Calculated properties

## BaPdZn2Al (space group Imm2), 2 GPa
BEEF-vdW results
density of states within about 0.2 eV of the Fermi level: 0.553 states/eV per atom

## Cd2HgSSe2 (space group Cmc21)
PBEsol results
formation energy: -0.45 eV/atom

## KZrSbO5 (space group C2/c)
HSE06+BSE results
refractive index at 589 nm with excitons: 1.987

## Ga2Al2As3Sb (space group C2)
r²SCAN results
hole mass (harmonic mean over directions): 0.180 m_e

## Ba2CrSbO6 (space group Fm-3m), +1.5% biaxial strain in the (111) plane
PBEsol+U results
largest spin moment on one atom: 2.873 μB
energy relative to the unstrained cell: 5.611 meV/atom
mean in-plane stress, positive in tension: 4.794 GPa

## Hf3BN2 (space group Immm)
r²SCAN results
lattice constant a: 3.273 Å
lattice constant b: 4.606 Å
lattice constant c: 9.823 Å
density: 12.88 g/cm³
mean distance to the nearest neighbour: 2.303 Å
shortest distance from B to its first shell of neighbours: 2.303 Å

## CuAu-ordered CuAlSe2 (space group P-4m2), -0.8% uniaxial strain along [110]
LDA results
lowest optical phonon at the zone centre (negative if imaginary): 54.88 cm⁻¹

## Te5Se3O16 (space group Pm)
r²SCAN+D3(BJ) results
formation energy: -0.94 eV/atom

## Ti5Sn (space group Cmmm)
PBEsol results
density of states within about 0.2 eV of the Fermi level: 1.210 states/eV per atom
Drude plasma energy (mean over directions): 2.517 eV
resistivity times mean free path, ρλ (mean over directions): 17.68 10⁻¹⁶ Ω m²

## CsBr (space group P63/mmc), started as wurtzite
PBEsol results
remark: without LO-TO splitting
highest zone-center phonon frequency: 79 cm-1
measured: CsBr (Pm-3m): highest zone-centre phonon = 76.39 cm⁻¹ (measured phonon dispersion)

## ZrPdSn (space group P63/mmc)
PET-OMAD-S (machine-learned potential) results
bulk modulus: 125 GPa

## Sr4N2Se (space group Cmcm)
r²SCAN+rVV10 results
remark: doubtful: it includes the strain energy of another functional's geometry
formation energy: -1.19 eV/atom